Calculated properties

At the HSE06+D3(BJ) level, HfSeTe (C2) (remark: doubtful: it includes the strain energy of another functional's geometry) shows an enthalpy of formation of -1.02 eV per atom.
According to GGA-PBEsol, Bi2LiNaTe4 (Imma) (Imma ordering, 62% unlike pairs) has an enthalpy of formation of -0.45 eV per atom.
According to GGA-PBEsol, PbTiGeO5 (C2/c) has an enthalpy of formation of -2.16 eV per atom.
At the DFT-LDA level, MnFeCoPd (I-4m2) (remark: not the ground state; doubtful: it includes the strain energy of another functional's geometry) shows an enthalpy of formation of 0.16 eV per atom.
According to PET-OMat-S (machine-learned potential), AgAlSTe (I212121) has an enthalpy of formation of -0.53 eV per atom.
At the LAK level, GaIn2N3Sc9 (P-3m1) (remark: doubtful: it includes the strain energy of another functional's geometry) shows an enthalpy of formation of -1.18 eV per atom.
At the GGA-PBEsol level, AgAuCuSn2 (P3m1) shows an enthalpy of formation of 0.05 eV per atom.
At the vdW-DF level, As6In7N (R3m) (remark: doubtful: it includes the strain energy of another functional's geometry) shows an enthalpy of formation of -0.09 eV per atom.
According to HSE06 hybrid DFT, HfSe2Te6Zr3 (P2/m) (remark: doubtful: it includes the strain energy of another functional's geometry) has an enthalpy of formation of -1.17 eV per atom.
According to PET-OMat-S+D3(BJ) (machine-learned potential), C10H4Cl2N4Se4 (P21/c) (remark: doubtful: it relaxed to a cell whose proportions differ from the given one's by over 8%) has an enthalpy of formation of 0.11 eV per atom.
According to DFT-LDA, BiO6Pb2Ta (C2/m) (remark: doubtful: it includes the strain energy of another functional's geometry) has an enthalpy of formation of -2.00 eV per atom.
According to GGA-PBEsol, Cs3NbO4 (I-42m) has an enthalpy of formation of -2.22 eV per atom.
According to rev-vdW-DF2, SSe7Sn3Zr (Cm) has an enthalpy of formation of -0.58 eV per atom.
According to r2SCAN+D3(BJ), AsS (F-43m) has an enthalpy of formation of 0.57 eV per atom. When As4S4 (P21/c) is measured, the formation enthalpy is -138.1 kJ/mol (298.15 K, derived from fluorine bomb calorimetry).
At the PET-OMAD-S (machine-learned potential) level, Hg4MgSTe4 (Imm2) shows an enthalpy of formation of -0.32 eV per atom.
According to r2SCAN+rVV10+SOC, Zr4Ta4TeSe3 (I4mm) has an enthalpy of formation of -0.84 eV per atom.